Computed values

formula; symmetry; case; method; volume [Å³ per atom]; experiment
SiGe; P3m1; at 6 GPa; Tersoff (force field); 20.0; -
Br₄Cl₂GeRb₂; C2/m; -; DFT-PBEsol; 30.1; -
rock-salt scandium monoselenide; -; +1.5% biaxial strain in the (110) plane; DFT (r2SCAN); 20.7; unstrained ScSe (Fm-3m): volume = 20.09 Å³/atom (diffraction)
Li₅PS; P4/mmm; -; DFT-PBEsol; 13.9; -